Calculated properties

- Au₂Lu (I4/mmm): DFT (PBE) D(E) averaged from about 0.2 eV below to about 0.2 eV above E_F 0.328 states/eV per atom, Fermi velocity averaged over the Fermi surface 7.249 10⁵ m/s
- ZnLiGe (P6₃mc): DFT (r2SCAN) D(E) averaged from about 0.2 eV below to about 0.2 eV above E_F 0.339 states/eV per atom, unscreened plasma energy averaged over polarisation directions 6.711 eV, in-plane Drude plasma frequency 5.302 eV, ħω_p,c 8.883 eV, mean ρ_0 × λ over crystal directions 10.49 10⁻¹⁶ Ω m², (ρλ)_ab 15.68 10⁻¹⁶ Ω m²
- GaRu₂Ti (P4/mmm), with the lattice vectors of TiRu₂Al: DFT (PBEsol) D(E) averaged from about 0.2 eV below to about 0.2 eV above E_F 0.601 states/eV per atom, Fermi velocity averaged over the Fermi surface 3.945 10⁵ m/s, unscreened plasma energy averaged over polarisation directions 4.977 eV, in-plane Drude plasma frequency 4.410 eV, ħω_p,c 5.952 eV, mean ρ_0 × λ over crystal directions 9.997 10⁻¹⁶ Ω m²
- Al₂AgTi (P4/mmm): DFT (r2SCAN) D(E) averaged from about 0.2 eV below to about 0.2 eV above E_F 0.490 states/eV per atom, Fermi velocity averaged over the Fermi surface 4.263 10⁵ m/s
- PtCu3 (Pm-3m), +2.4% uniaxial strain along [001]: DFT (PBE) D(E) averaged from about 0.2 eV below to about 0.2 eV above E_F 0.443 states/eV per atom, Fermi velocity averaged over the Fermi surface 5.174 10⁵ m/s
- Li (Fm3̄m), +3.6% equibiaxial strain in (110), other strain components zero: optB86b-vdW D(E) averaged from about 0.2 eV below to about 0.2 eV above E_F 0.504 states/eV per atom, Fermi velocity averaged over the Fermi surface 8.066 10⁵ m/s, unscreened plasma energy averaged over polarisation directions 6.451 eV, mean ρ_0 × λ over crystal directions 10.08 10⁻¹⁶ Ω m², E(ε) − E(0) 4.704 meV atom⁻¹, mean in-plane stress (negative in compression) 0.969 GPa; vs measured: unstrained Li (Im-3m): plasma energy = 6.4 eV (Drude fit to optical data)
- B2 MgLi (Pm3̄m): LAK D(E) averaged from about 0.2 eV below to about 0.2 eV above E_F 0.383 states/eV per atom, Fermi velocity averaged over the Fermi surface 9.931 10⁵ m/s
- δ′-NbN (P6₃/mmc), under biaxial strain of -2.4% in the (0001) plane: DFT (PBEsol) D(E) averaged from about 0.2 eV below to about 0.2 eV above E_F 0.178 states/eV per atom, Fermi velocity averaged over the Fermi surface 4.545 10⁵ m/s, unscreened plasma energy averaged over polarisation directions 3.225 eV, in-plane Drude plasma frequency 3.037 eV, ħω_p,c 3.572 eV, mean ρ_0 × λ over crystal directions 23.40 10⁻¹⁶ Ω m²; vs measured: NbN (Fm-3m): plasma energy = 7.17 eV (film, 295 K, Drude-Lorentz fit to published optical spectra), plasma energy = 8.89 eV (film, Drude-Lorentz fit to a published dielectric function)
- NbC (Cmcm), on the lattice of NbB: RPBE D(E) averaged from about 0.2 eV below to about 0.2 eV above E_F 0.570 states/eV per atom, Fermi velocity averaged over the Fermi surface 5.530 10⁵ m/s
- B2 RuTi, pressurized to 9 GPa: LDA (VWN) D(E) averaged from about 0.2 eV below to about 0.2 eV above E_F 0.273 states/eV per atom, Fermi velocity averaged over the Fermi surface 6.986 10⁵ m/s
- fcc Pt, +1.2% shear, axes [110] and [001]: DFT (PBEsol) D(E) averaged from about 0.2 eV below to about 0.2 eV above E_F 1.778 states/eV per atom, Fermi velocity averaged over the Fermi surface 4.305 10⁵ m/s, unscreened plasma energy averaged over polarisation directions 8.895 eV, mean ρ_0 × λ over crystal directions 3.471 10⁻¹⁶ Ω m², E(ε) − E(0) 0.484 meV atom⁻¹, shear stress τ 0.939 GPa; vs measured: unstrained Pt (fcc, Fm-3m): plasma energy = 5.15 eV (optical)
- VMoCSi (P3m1): DFT (PBEsol) D(E) averaged from about 0.2 eV below to about 0.2 eV above E_F 0.735 states/eV per atom, Fermi velocity averaged over the Fermi surface 2.519 10⁵ m/s, arithmetic mean of the Voigt and Reuss shear moduli 114.2 GPa, Hill-averaged Young's modulus 296.3 GPa, C11 335.1 GPa, C12 197.7 GPa
- NbTa₂TiN₄ (I4̄m2), with the lattice vectors of TiTa₂NbC₄: DFT (PBEsol) D(E) averaged from about 0.2 eV below to about 0.2 eV above E_F 0.473 states/eV per atom
- V2AlC MAX phase (P63/mmc), at 6 GPa: DFT (PBEsol) D(E) averaged from about 0.2 eV below to about 0.2 eV above E_F 0.526 states/eV per atom
- RuMoNbTi (F4̄3m): DFT-LDA D(E) averaged from about 0.2 eV below to about 0.2 eV above E_F 0.748 states/eV per atom, Fermi velocity averaged over the Fermi surface 4.052 10⁵ m/s
- fluorite-type Ga₂Pt, +2% equibiaxial strain in (110), other strain components zero: DFT-LDA D(E) averaged from about 0.2 eV below to about 0.2 eV above E_F 0.410 states/eV per atom, Fermi velocity averaged over the Fermi surface 9.853 10⁵ m/s, mean in-plane stress (negative in compression) 5.407 GPa